* Pd<sub>2</sub>AuGa<sub>2</sub> (P4/mbm), Cu substitutional on Au, 1 in every 6 substituted: HSE06 (remark: doubtful: it includes the strain energy of another functional's geometry) substitution energy 0.24 eV
* Zr<sub>3</sub>FeAl<sub>3</sub>Si<sub>2</sub> (P31m), neutral Fe-on-Si antisite, supercell of 27 atoms: vdW-DF3-opt2 density of states within about 0.4 eV of the Fermi level 0.506 states/eV per atom
* ZrTiSe3Te (P3m1), Hf substituting for Ti, 1 in 4: rVV10 (remark: doubtful) density of states within about 0.4 eV of the Fermi level 0.312 states/eV per atom
* ZrRh5Si (P4/mmm): AM05 density of states within about 0.4 eV of the Fermi level 0.917 states/eV per atom
* ilmenite-type MgGeO3 (R-3): r2SCAN volume 9.7 Å³ per atom [experiment: volume = 9.67 Å³/atom (diffraction)]
* Cd<sub>3</sub>ZnS<sub>4</sub> (Amm2): HSE06 theoretical widest gap near the Fermi level 2.238 eV, theoretical gap between filled and empty levels 2.238 eV
* BeHgS<sub>2</sub>(110) surface (I-42d), 3.8 Å thick film: TASK electron affinity 3.30 eV
* Ti<sub>4</sub>NbGa<sub>3</sub>(100) surface (I4/mmm), 8.7 Å thick film: r2SCAN work function 4.54 eV
* Sr<sub>2</sub>H<sub>2</sub>BrI (P4mm), Te substitutional on I, 1 in every 8 substituted: HISS theoretical widest gap near the Fermi level 2.876 eV, theoretical gap between filled and empty levels 1.706 eV, net spin moment of the cell 1 μB, largest spin moment on one atom 0.657 μB
* La<sub>2</sub>Y<sub>2</sub>Ge<sub>2</sub>O(100) surface (I4/mmm), 4.5 Å thick film: r²SCAN+D3(BJ)-ATM surface energy 1.07 J/m²
* TaPt2 (Pnma): EAM (force field) (remark: doubtful: it relaxed to a cell whose proportions differ from the given one's by over 8%) volume 16.5 Å³ per atom [experiment: TaPt2 (Cmcm): volume = 15.90 Å³/atom (diffraction)]
* MgLa2Zn4In3 (C222), Au substituting for In (4-fold site), 1 in 9: HSE06 density of states within about 0.4 eV of the Fermi level 0.371 states/eV per atom
* Ti<sub>4</sub>Mo<sub>3</sub>Al<sub>9</sub> (P4/mmm), neutral missing Mo atom (site 2 of 2), supercell of 32 atoms: vdW-DF-cx density of states within about 0.4 eV of the Fermi level 0.667 states/eV per atom
* Y2AuZn3Ga4 (P-4m2): HSE06 density of states within about 0.4 eV of the Fermi level 0.269 states/eV per atom
* SnGe<sub>3</sub>Se<sub>3</sub>Te(11-20) surface (R3m), 4.0 Å thick film: r2SCAN surface energy 0.19 J/m²
* K4ZnSb2 (R-3m), (10-10) surface, 5.1 Å film: r2SCAN electron affinity 1.32 eV
* Cu<sub>2</sub>HfSe<sub>2</sub>S (P2<sub>1</sub>/m): optB88-vdW hole mass (harmonic mean over directions) 0.392 m_e
* Zr<sub>2</sub>V<sub>3</sub>Pt(10-10) surface (P6<sub>3</sub>/mmc), 13.2 Å thick film: HSE06 density of states within about 0.2 eV of the Fermi level 0.705 states/eV per atom
* Mg<sub>3</sub>TiRh<sub>4</sub>(10-10) surface (R-3m), 6.3 Å thick film: HSE06 density of states within about 0.2 eV of the Fermi level 0.372 states/eV per atom
* La<sub>3</sub>ScO<sub>6</sub> (Amm2), F substitutional on O (next to 2 Sc), 1 in every 18 substituted: r2SCAN theoretical widest gap near the Fermi level 3.831 eV, theoretical gap between filled and empty levels 0.110 eV
* Cu2ZnGa2Se4S (Cm): r2SCAN hole mass (harmonic mean over directions) 0.586 m_e, median energy of the optical transitions 4.838 eV, energy of mixing from Cu2ZnGa2S5 and Cu2ZnGa2Se5 in the Cm structure 7.711 meV/atom
* Ta2Rh2In, (001) film, about 8 Å thick (on the ordered crystal's own axes), with Mo for the outermost Ta: PBEsol density of states within about 0.2 eV of the Fermi level 1.360 states/eV per atom
* KNa<sub>2</sub>AsO<sub>4</sub> (I-42m): r2SCAN theoretical band gap 4.36 eV
* Rb<sub>2</sub>LiAlH<sub>6</sub>(110) surface (Fm-3m), 5.6 Å thick film: HSE06 surface energy 0.32 J/m²
* Y<sub>2</sub>Al<sub>3</sub>S<sub>6</sub> (C2): PBEsol density of states within about 0.4 eV of the Fermi level 0.334 states/eV per atom
* Ba<sub>4</sub>AsSe<sub>2</sub>Cl (P2/m), S substitutional on As, 1 in every 4 substituted: r2SCAN lattice constant a 8.056 Å, lattice constant b 4.688 Å, lattice constant c 8.078 Å, mean distance from the doped site to its 6 nearest neighbours 3.272 Å, change in volume per atom -1.565 %
* In<sub>4</sub>N<sub>2</sub>PAs (P3m1), neutral missing In atom (next to 3 N), 32-atom cell, chemical potentials of the pure elements: PET-OMat-S (machine-learned potential) formation energy 3.62 eV
* Mg3Cd2ZnTe6 (P-4m2): r2SCAN theoretical widest gap near the Fermi level 2.000 eV, theoretical gap between filled and empty levels 2.000 eV
* InAl<sub>4</sub>As<sub>2</sub>Sb<sub>3</sub>(010) surface (Cm), 8.5 Å thick film: SevenNet-0+D3(BJ) (machine-learned potential) surface energy 0.64 J/m²
* NaH<sub>3</sub>O<sub>2</sub> (Pbca): r²SCAN+D3(BJ)-ATM volume 8.6 Å³ per atom
* WCo<sub>4</sub>Al(10-10) surface (P-3m1), 12.0 Å thick film: HSE06 theoretical band gap 0.00 eV
* La<sub>2</sub>Pd<sub>2</sub>Sn (P4/mbm): r²SCAN+SOC formation energy -0.96 eV per atom